{"compound": "vacancy-ordered double perovskite Rb2TiBr6", "system": "Sb substituting for Ti, on 1 of 4 sublattice sites", "method": "DFT (LDA)", "remark": "doubtful", "calculated widest DOS gap near the Fermi level EF [eV]": 0.666}
{"compound": "Cd1 Cs2 F6 Ni1", "space_group": "Fm-3m, No. 225", "system": "neutral missing F atom, 30 atoms per supercell", "method": "r²SCAN+rVV10", "remark": "not the ground state", "calculated widest DOS gap near the Fermi level EF [eV]": 0.858, "calculated ε(lowest unoccupied) − ε(highest occupied) [eV]": 0.415}
{"compound": "RbCu2VS4", "space_group": "Ama2", "method": "M08-HX", "calculated widest DOS gap near the Fermi level EF [eV]": 4.765, "calculated ε(lowest unoccupied) − ε(highest occupied) [eV]": 4.765, "expt.": "band gap 1.45 eV (optical measurement)"}
{"compound": "Cd5 Hg1 Mg1 Te7", "space_group": "P1, No. 1", "system": "I substituting for Te (site 5 of 7), on 1 of 14 sublattice sites", "method": "DFT (PBEsol)", "calculated widest DOS gap near the Fermi level EF [eV]": 0.569, "calculated ε(lowest unoccupied) − ε(highest occupied) [eV]": 0.000}
{"compound": "H2 O2 Sr1", "space_group": "Pnma, No. 62", "system": "Ca substituting for Sr, on 1 of 8 sublattice sites", "method": "HISS", "calculated widest DOS gap near the Fermi level EF [eV]": 6.733, "calculated ε(lowest unoccupied) − ε(highest occupied) [eV]": 6.733}
{"compound": "As3 Ga2 In1", "space_group": "Pmm2, No. 25", "method": "DD-r²SCANH", "calculated widest DOS gap near the Fermi level EF [eV]": 0.839, "calculated ε(lowest unoccupied) − ε(highest occupied) [eV]": 0.839}
{"compound": "As2 Cu3 Fr3", "space_group": "R-3m, No. 166", "method": "r²SCAN+rVV10", "calculated widest DOS gap near the Fermi level EF [eV]": 1.420, "calculated ε(lowest unoccupied) − ε(highest occupied) [eV]": 1.420}
{"compound": "MgSiO3 post-perovskite", "system": "Pb substituting for Si, on 1 of 6 sublattice sites", "method": "rMGGAC", "calculated widest DOS gap near the Fermi level EF [eV]": 3.448, "calculated ε(lowest unoccupied) − ε(highest occupied) [eV]": 3.448, "expt.": "undoped MgSiO3 (enstatite, Pbca): band gap 8.8 eV (300 K, normal-incidence specular reflectance)"}
{"compound": "Cd1 Cs2 Pb1", "space_group": "Cmcm, No. 63", "system": "K substituting for Cs, doped with 12.5% potassium", "method": "hybrid DFT (HSE06)", "calculated widest DOS gap near the Fermi level EF [eV]": 0.540, "calculated ε(lowest unoccupied) − ε(highest occupied) [eV]": 0.540}
{"compound": "pyrite-type ZnO2", "system": "In substituting for Zn, on 1 of 16 sublattice sites", "method": "DD-r²SCANH", "calculated widest DOS gap near the Fermi level EF [eV]": 4.213, "calculated ε(lowest unoccupied) − ε(highest occupied) [eV]": 4.213, "total magnetization of the cell [μ_B]": 1, "max. atomic spin moment ms [μ_B]": 0.456, "expt.": "ZnO2 (Pa-3): band gap 4.5 eV (nanostructure, optical measurement)"}
{"compound": "hafnon (HfSiO4)", "method": "DSH", "calculated widest DOS gap near the Fermi level EF [eV]": 8.619, "calculated ε(lowest unoccupied) − ε(highest occupied) [eV]": 8.619, "expt.": "HfSiO4 (amorphous): band gap 6.0 eV"}
{"compound": "Ba3SiO5", "space_group": "I4/mcm", "system": "Bi substituting for Ba (10-fold site), 1 in 12", "method": "evGW0@r²SCAN", "calculated widest DOS gap near the Fermi level EF [eV]": 2.648, "calculated ε(lowest unoccupied) − ε(highest occupied) [eV]": 2.648}
{"compound": "zinc-blende BeS", "space_group": "F-43m", "method": "DFT (PBEsol)", "calculated widest DOS gap near the Fermi level EF [eV]": 2.917, "calculated ε(lowest unoccupied) − ε(highest occupied) [eV]": 2.917, "expt.": "band gap 5.5 eV"}
{"compound": "SiAs2", "system": "neutral As vacancy (site 3 of 4) in a sheet, 48-atom cell", "method": "HISS", "remark": "doubtful", "calculated widest DOS gap near the Fermi level EF [eV]": 0.879}
{"compound": "P6 Pt4 Sr1", "space_group": "C2/c, No. 15", "system": "As substituting for P (site 3 of 3), on 1 of 24 sublattice sites", "method": "DFT (r2SCAN)", "calculated widest DOS gap near the Fermi level EF [eV]": 0.527, "calculated ε(lowest unoccupied) − ε(highest occupied) [eV]": 0.527}
{"compound": "O4 Sn2 Ti1", "space_group": "P42/mbc, No. 135", "method": "hybrid DFT (HSE06)", "calculated widest DOS gap near the Fermi level EF [eV]": 1.929, "calculated ε(lowest unoccupied) − ε(highest occupied) [eV]": 1.929, "expt.": "optical gap 1.5 eV (roughly, the onset of the photovoltage, at an unstated temperature, by surface photovoltage spectroscopy, on a powder)"}
{"compound": "Al2 Fe3 Si3", "space_group": "P-1, No. 2", "method": "DD-r²SCANH", "calculated widest DOS gap near the Fermi level EF [eV]": 0.609, "calculated ε(lowest unoccupied) − ε(highest occupied) [eV]": 0.609, "expt.": "band gap 0.18 eV (polycrystal, Arrhenius plot of resistivity)"}
{"compound": "ordered PdSe0.5S1.5", "space_group": "Pc, No. 7", "method": "HISS", "calculated widest DOS gap near the Fermi level EF [eV]": 1.356, "calculated ε(lowest unoccupied) − ε(highest occupied) [eV]": 1.356}
{"compound": "Ba2 O6 Ti1 Zr1", "space_group": "P4mm, No. 99", "system": "Ta substituting for Zr, on 1 of 4 sublattice sites", "method": "DFT (PBEsol)", "calculated widest DOS gap near the Fermi level EF [eV]": 2.458, "calculated ε(lowest unoccupied) − ε(highest occupied) [eV]": 0.000, "expt.": "undoped Ba2 O6 Ti1 Zr1 (alloy, Pm-3m): band gap 3.3 eV (diffuse reflectance)"}
{"compound": "Ag1 S2 Sb1", "space_group": "Pnma, No. 62", "system": "P substituting for Sb, on 1 of 8 sublattice sites", "method": "hybrid DFT (HSE06)", "calculated widest DOS gap near the Fermi level EF [eV]": 1.929, "calculated ε(lowest unoccupied) − ε(highest occupied) [eV]": 1.929, "expt.": "undoped Ag1 S2 Sb1 (phase not stated): band gap 1.72 eV"}
{"compound": "wurtz-stannite Ag2CdGeS4", "system": "Si substituting for Ge, on 1 of 4 sublattice sites", "method": "hybrid DFT (HSE06)", "calculated widest DOS gap near the Fermi level EF [eV]": 1.901, "calculated ε(lowest unoccupied) − ε(highest occupied) [eV]": 1.901, "expt.": "undoped Ag2CdGeS4 (Pna21): band gap 2.32 eV (UV/vis/NIR diffuse reflectance)"}
{"compound": "In1 N6 Sc3 Y2", "space_group": "Pm, No. 6", "system": "neutral missing Sc atom (site 1 of 3), 24 atoms per supercell", "method": "r²SCANh", "remark": "doubtful: the moment doesn't fit the electron count, so bands are partly filled on this k-mesh", "calculated widest DOS gap near the Fermi level EF [eV]": 1.141, "calculated ε(lowest unoccupied) − ε(highest occupied) [eV]": 0.000, "total magnetization of the cell [μ_B]": 2.25, "max. atomic spin moment ms [μ_B]": 0.480}
{"compound": "orthorhombic perovskite ZnGeO3", "system": "Ti substituting for Ge, doped with 12.5% titanium", "method": "HSEsol", "calculated widest DOS gap near the Fermi level EF [eV]": 4.530, "calculated ε(lowest unoccupied) − ε(highest occupied) [eV]": 4.530}
{"compound": "Co1 I12 Y7", "space_group": "R-3, No. 148", "system": "neutral missing Y atom (6-fold site), 40 atoms per supercell", "method": "hybrid DFT (HSE06)", "calculated widest DOS gap near the Fermi level EF [eV]": 0.730, "total magnetization of the cell [μ_B]": 3, "max. atomic spin moment ms [μ_B]": 1.286}